First-principles data

LDA run on Ta (Fm-3m) finished: volume = 18 Å³ per atom [expt.: Ta (P-421m): volume = 18.34 Å³/atom (diffraction)]
SevenNet-l3i5 (machine-learned potential) run on Zr4HfO10 (R-3m), at 4 GPa finished: volume = 11 Å³ per atom
PBEsol run on L12 Ag3In finished: volume = 18 Å³ per atom [expt.: volume = 17.79 Å³/atom (diffraction)]
LDA run on In3Ga3As5Sb (Cm) finished: formation energy = -0.2 eV per atom
SevenNet-0 (machine-learned potential) run on BaPbZr2O6 (Amm2) finished: lowest optical phonon at the zone centre (negative if imaginary) = -41.73 cm⁻¹
SevenNet-l3i5 (machine-learned potential) run on V2WTiO8 (Pm) finished: shear modulus (Hill average) = 61.98 GPa, Young's modulus (Hill average) = 167.5 GPa, Poisson's ratio (Hill average) = 0.351, longitudinal speed of sound in a polycrystal = 6.842 km/s, transverse speed of sound in a polycrystal = 3.274 km/s, elastic Debye temperature = 492.2 K
PBE run on CdZnO2 (P3m1), applied [0001]–[1-100] shear of +3% finished: mean distance to the nearest neighbour = 2.064 Å, shortest distance from O to its first shell of neighbours = 1.969 Å, longest distance from O to its first shell of neighbours = 2.232 Å
HSE06@PBE run on Sn4S5Se3 (R3m) finished: theoretical band gap = 1.4 eV [expt.: SnS1.25Se0.75 (alloy, P-3m1): optical gap = 1.71 eV (300 K, piezoreflectance)]
PBEsol run on Hf2ZrMoN4 (P3m1), under uniaxial strain of +2.4% in the [11-20] direction finished: density of states within about 0.2 eV of the Fermi level = 0.376 states/eV per atom, energy relative to the unstrained cell = 6.671 meV/atom, uniaxial stress, positive in tension = 8.361 GPa
PET-OMat-S (machine-learned potential) run on BiAlO3 (R3m), +3% (0001) biaxial strain, out-of-plane dimension fixed finished: energy relative to the unstrained cell = 21.04 meV/atom, mean in-plane stress, positive in tension = 9.108 GPa
PBEsol run on Sr2TiNbO6 (I4/m), +3% biaxial strain parallel to (001) finished: lattice constant a = 5.747 Å, lattice constant c = 7.812 Å, density = 5.304 g/cm³, mean distance to the nearest neighbour = 2.149 Å, shortest distance from Ti to its first shell of neighbours = 1.935 Å, longest distance from Ti to its first shell of neighbours = 2.029 Å
PBEsol run on Nb2Mo2CO3 (P3m1) finished: density of states within about 0.2 eV of the Fermi level = 0.522 states/eV per atom
PET-MAD-S 1.6+D3(BJ) (machine-learned potential) run on wurtzite aluminum monophosphide finished: volume = 20 Å³ per atom
PBEsol run on TaNbSe5 (Pm) finished: volume = 28 Å³ per atom
LDA run on Sc2InGaO6 (R3), applied [0001]–[11-20] shear of +3% (remark: doubtful) finished: hole mass (harmonic mean over directions) = 1.832 m_e
r2SCAN run on cubic SrTiO3 (Pm-3m) finished: lattice constant a = 3.907 Å, density = 5.109 g/cm³, mean distance to the nearest neighbour = 2.115 Å, shortest distance from Sr to its first shell of neighbours = 2.763 Å, longest distance from Sr to its first shell of neighbours = 2.763 Å [expt.: a = 3.905 Å (cubic perovskite, single crystal, XRD), density = 5.13 g/cm³ (isometric, single crystal)]